Simulation summary

r2SCAN+rVV10, at 300 K with vibrations gives rock-salt NaCl (Fm-3m) an equilibrium volume at 300 K (r2SCAN + phonons) of 22.31 A^3/atom. When it is measured, the volume is 22.43 Å³/atom (298 K, diffraction).
r2SCAN+rVV10, at 300 K with vibrations predicts that CdIn2GeAs4 (I-42m) has an equilibrium volume at 300 K (r2SCAN + phonons) of 26.67 A^3/atom.
r2SCAN+rVV10, at 300 K with vibrations gives ScHg2Sn (P4/mmm) an equilibrium volume at 300 K (r2SCAN + phonons) of 22.13 A^3/atom.
r2SCAN, at 300 K with vibrations predicts that α-Al2O3 (R-3c) has an equilibrium volume at 300 K (r2SCAN + phonons) of 8.60 A^3/atom. As measured, Al2O3 (R-3c) has a volume of 8.47 Å³/atom (diffraction).
r2SCAN, at 300 K with vibrations predicts that ZnBe2Si3N6 (Cm) has an equilibrium volume at 300 K (r2SCAN + phonons) of 9.12 A^3/atom.
r2SCAN+rVV10, at 300 K with vibrations gives Ca2SnS4 (Pbam) an equilibrium volume at 300 K (r2SCAN + phonons) of 22.87 A^3/atom.
r2SCAN, at 300 K with vibrations gives Re4Os5B (P-6m2) an equilibrium volume at 300 K (r2SCAN + phonons) of 13.59 A^3/atom.
r2SCAN, at 300 K with vibrations gives MgAu3Al5 (Imm2) an equilibrium volume at 300 K (r2SCAN + phonons) of 18.83 A^3/atom.
r2SCAN, at 300 K with vibrations predicts that Lu3InC (Pm-3m) has an equilibrium volume at 300 K (r2SCAN + phonons) of 21.69 A^3/atom.
r2SCAN, at 300 K with vibrations gives CoAl3O6 (R32) an equilibrium volume at 300 K (r2SCAN + phonons) of 8.58 A^3/atom.
r2SCAN, at 300 K with vibrations predicts that Ruddlesden-Popper Ba2ZrO4 has an equilibrium volume at 300 K (r2SCAN + phonons) of 17.14 A^3/atom. Experiment gives it a volume of 17.16 Å³/atom (diffraction).
r2SCAN, at 300 K with vibrations gives 4H-AlN (P63mc) an equilibrium volume at 300 K (r2SCAN + phonons) of 10.52 A^3/atom.